PET-OMat-S+D3(BJ) (machine-learned potential) run on Cu6SnMoS8 (F-43m), at 6 GPa finished: mean atomic volume = 17.5 Å³ per atom
GFN1-xTB (tight binding) run on Rh8Ag (I4/mmm, no. 139) finished: mean atomic volume = 15.0 Å³ per atom
DFT (PBEsol) run on yuanjiangite (SnAu) finished: mean atomic volume = 22.5 Å³ per atom [lab value: volume = 22.35 Å³/atom (diffraction)]
r2SCAN meta-GGA run on CaFe2BiO6 (R3, no. 146), FM finished: mean atomic volume = 11.5 Å³ per atom
DFT (PBEsol) run on KAlTe2 (P42/m, no. 84), biaxially strained by -1.5% in the (001) plane finished: mean atomic volume = 44.9 Å³ per atom
HSE12 run on PtZn3 (I4/mmm, no. 139) finished: mean atomic volume = 14.2 Å³ per atom
HSE06+D3 run on C6Cl2N4S2 (P21/c), at 6 GPa finished: mean atomic volume = 12.7 Å³ per atom
MACE-MPA-0 (machine-learned potential) run on Hf5ZrSe3 (R3, no. 146) finished: mean atomic volume = 21.0 Å³ per atom
rVV10 run on WSTe (Cm, no. 8) finished: mean atomic volume = 22.7 Å³ per atom
PET-OMat-S (machine-learned potential) run on SmCuGe (Cmcm) finished: mean atomic volume = 20.2 Å³ per atom
DFT (PBEsol) run on HfNi2Sb (Fm-3m, no. 225) finished: mean atomic volume = 15.0 Å³ per atom
DFT (PBEsol) run on TiV2AlC2 (P63/mmc, no. 194) finished: mean atomic volume = 11.1 Å³ per atom
MACE-MPA-0 (machine-learned potential) run on FeMg2Al3Ga3 (P-62m, no. 189) finished: mean atomic volume = 17.1 Å³ per atom
HSE06 hybrid DFT run on SiGeS4 (I-4, no. 82), biaxially strained by -2% in the (100) plane finished: mean atomic volume = 22.7 Å³ per atom
DFT (PBEsol) run on Fe6C3N2 (R-3m, no. 166), external pressure of 4 GPa finished: mean atomic volume = 8.8 Å³ per atom
MACE-MPA-0 (machine-learned potential) run on Sc2CO (R-3m, no. 166) finished: mean atomic volume = 13.6 Å³ per atom
r2SCAN meta-GGA run on Cd7MgSeTe7 (R3m) finished: mean atomic volume = 34.2 Å³ per atom
bond-order (force field) run on SC16 GaAs finished: mean atomic volume = 20.7 Å³ per atom [lab value: GaAs (F-43m): volume = 22.59 Å³/atom (diffraction)]
r2SCAN meta-GGA run on TiRuPtCu (Pmmm, no. 47), external pressure of 6 GPa finished: mean atomic volume = 13.4 Å³ per atom
r2SCAN meta-GGA run on In2B2PAs3 (Cm, no. 8), biaxially strained by -0.75% in the (010) plane finished: mean atomic volume = 19.5 Å³ per atom
PET-MAD-S 1.6 (machine-learned potential) run on PtP (R-3m, no. 166), biaxially strained by -1.5% in the (0001) plane finished: mean atomic volume = 16.5 Å³ per atom
DFT (PBEsol) run on Sc2TiO (P63/mmc, no. 194), biaxially strained by -1% in the (0001) plane finished: mean atomic volume = 15.2 Å³ per atom
MS1 run on LuAgCuAl (F-43m, no. 216) finished: mean atomic volume = 17.2 Å³ per atom
CHGNet 0.3.0+D3(BJ) (machine-learned potential) run on SeO2 (Pmc21, no. 26) (remark: doubtful: it relaxed to a cell whose proportions differ from the given one's by over 8%) finished: mean atomic volume = 13.6 Å³ per atom [lab value: SeO2 (P42/mbc): volume = 14.58 Å³/atom (139 K, diffraction)]
PBEsol+D4 run on C2H2N2O (Pnma, no. 62), external pressure of 4 GPa finished: mean atomic volume = 8.9 Å³ per atom
DFT (PBEsol) run on LaCoGeN (P4/nmm, no. 129) finished: mean atomic volume = 15.5 Å³ per atom
r2SCAN meta-GGA run on Mg2Y6N (Fm-3m, no. 225), biaxially strained by -2.4% in the (001) plane finished: mean atomic volume = 26.1 Å³ per atom
r2SCAN+SOC run on Ti4Ga3Al (Pmm2, no. 25) finished: mean atomic volume = 16.0 Å³ per atom
BEEF-vdW run on HfNb2P (Cmcm), at 10 GPa finished: mean atomic volume = 16.6 Å³ per atom
PET-OMat-S (machine-learned potential) run on Ba2Ni4Sn3Bi (P-4m2) finished: mean atomic volume = 23.0 Å³ per atom
r2SCAN+rVV10 run on MnSnS4 (P2/m, no. 10), non-spin-polarized finished: mean atomic volume = 18.7 Å³ per atom
SOGGA run on SnGaF5 (C2/c, no. 15) finished: mean atomic volume = 14.7 Å³ per atom